{"formula": "AlB2P3", "sg": "No. 42", "xc": "rev-vdW-DF2", "remark": "doubtful", "b-axis lattice constant [Å]": 7.445}
{"formula": "CuH2AsO4", "sg": "No. 33", "case": "-1.5% uniaxial strain along [010]", "xc": "DFT-PBE", "remark": "doubtful", "b-axis lattice constant [Å]": 8.065}
{"formula": "AuCuSn8", "sg": "No. 21", "xc": "DFT-PBEsol", "remark": "doubtful: the k-mesh, or the interpolation on it, may be too coarse", "b-axis lattice constant [Å]": 11.61, "c-axis lattice parameter [Å]": 6.452, "density [g/cc]": 8.337, "avg. NN distance r_NN [Å]": 2.772, "d_min(Au–first shell) [Å]": 2.858, "largest Au–ligand distance in the first coordination shell [Å]": 2.895}
{"formula": "GeS", "case": "nanosheet", "xc": "DFT-PBEsol", "remark": "doubtful", "b-axis lattice constant [Å]": 3.984}
{"formula": "SbB7N8", "sg": "Amm2", "xc": "rev-vdW-DF2", "remark": "doubtful", "b-axis lattice constant [Å]": 13.11}
{"formula": "Hf3S4Se2", "case": "sheet", "xc": "DFT-PBEsol", "remark": "doubtful", "b-axis lattice constant [Å]": 18.87}
{"formula": "TiSi2O6", "sg": "No. 21", "xc": "DFT-PBEsol", "remark": "doubtful", "b-axis lattice constant [Å]": 9.434}
{"formula": "GeSi2O6", "sg": "No. 21", "case": "at 12 GPa", "xc": "DFT-PBE", "remark": "doubtful", "b-axis lattice constant [Å]": 8.412, "c-axis lattice parameter [Å]": 5.748}
{"formula": "ZrH4", "sg": "No. 63", "xc": "DFT-PBEsol", "remark": "doubtful", "b-axis lattice constant [Å]": 10.48}
{"formula": "Ga-I", "case": "-4.5% biaxial strain in the (001) plane", "xc": "DFT-PBEsol", "remark": "doubtful", "b-axis lattice constant [Å]": 7.303, "c-axis lattice parameter [Å]": 4.713, "largest Ga–ligand distance in the first coordination shell [Å]": 2.718, "experiment": "Ga (Cmce): a = 4.523, b = 7.661, c = 4.524 Å (diffraction, on the paper's own axes)"}
{"formula": "CoNiBr4", "case": "nanosheet", "xc": "DFT-PBE", "b-axis lattice constant [Å]": 6.476, "avg. NN distance r_NN [Å]": 2.563, "thickness t measured between outermost atomic centres [Å]": 2.841, "d_min(Co–first shell) [Å]": 2.586, "largest Co–ligand distance in the first coordination shell [Å]": 2.592}
{"formula": "Ti2STe2Se", "case": "nanosheet", "xc": "DFT (LDA)", "remark": "doubtful", "b-axis lattice constant [Å]": 12.21}